First-principles data

1. NaHCl2 (space group #166): r2SCAN+rVV10 energy of formation -1.35 eV/atom
2. Hg3ZrTe2Br6 (space group #186), no spin: r2SCAN+rVV10 energy of formation -0.91 eV/atom
3. Sr3WP4 (space group #217): PBE energy of formation -0.74 eV/atom
4. LiMgCdIn (space group #216): r²SCAN energy of formation -0.19 eV/atom
5. Li2PtGa2 (space group #166): r2SCAN+rVV10 energy of formation -0.66 eV/atom
6. CaPdIn (space group #62): r²SCAN energy of formation -0.77 eV/atom
7. BiGeAsO6 (space group #146): HSE06 energy of formation -1.34 eV/atom
8. BaCN2 (space group #58): r2SCAN+rVV10 energy of formation -0.97 eV/atom; vs experiment: BaCN2 (phase not stated): formation enthalpy = -63.6 kcal/mol, or -0.689 eV/atom (298 K)
9. NbRhP (space group #62): r²SCAN energy of formation -0.97 eV/atom
10. NiPdZn2 (space group #123): r²SCAN energy of formation -0.39 eV/atom
11. Ga2O3 (space group P63/mmc): r²SCAN energy of formation -2.00 eV/atom; vs experiment: Ga2O3 (C2/m): formation enthalpy = -1089 kJ/mol (298 K, Kubaschewski thermochemical tables)
12. RaPtHgIn2 (space group #107): r2SCAN+rVV10 energy of formation -0.57 eV/atom
13. BaThO3 (space group #74): r2SCAN+rVV10 energy of formation -3.67 eV/atom
14. ZrPtP (space group #187): PBEsol energy of formation -1.18 eV/atom
15. RbBO2 (space group #167): r2SCAN+rVV10 energy of formation -2.48 eV/atom; vs experiment: formation enthalpy = -971 kJ/mol, or -2.516 eV/atom (298 K)
16. LiLuTe6 (space group #221): r2SCAN+rVV10 energy of formation -0.51 eV/atom
17. HgNb2O6 (space group C2/m): r²SCAN energy of formation -2.34 eV/atom
18. MoMnP (space group #62): r²SCAN energy of formation -0.50 eV/atom
19. K2CN2 (space group #12): r2SCAN+rVV10 energy of formation -0.63 eV/atom
20. CsNbB2O6 (space group #31): r2SCAN+rVV10 energy of formation -2.75 eV/atom
21. PbCd2I3Cl3 (space group #146): r2SCAN+rVV10 energy of formation -0.95 eV/atom
22. ThNiH3 (space group #221): r²SCAN energy of formation -0.32 eV/atom
23. Sr3CaNb2O9 (space group #165): r²SCAN energy of formation -3.23 eV/atom
24. Hg3TiMoO2F8 (space group #4): r²SCAN energy of formation -2.41 eV/atom
25. ThPd2Si2 (space group #139): r²SCAN energy of formation -0.96 eV/atom
26. Li2FeTcO6 (space group R3): r2SCAN+U energy of formation -1.79 eV/atom
27. KCuTe2 (space group P4/nmm): r2SCAN+rVV10 energy of formation -0.56 eV/atom
28. CuCd2GaTe4 (space group #121): HSE06 energy of formation -0.49 eV/atom
29. ScIrAl (space group #63): r²SCAN energy of formation -0.99 eV/atom
30. LaBeN2 (space group #71): r²SCAN energy of formation -1.11 eV/atom
31. Cs2RbCoCl6 (space group #225), no spin: r2SCAN+rVV10 energy of formation -1.80 eV/atom
32. Li4PtH4 (space group #87): r2SCAN+rVV10 energy of formation -0.43 eV/atom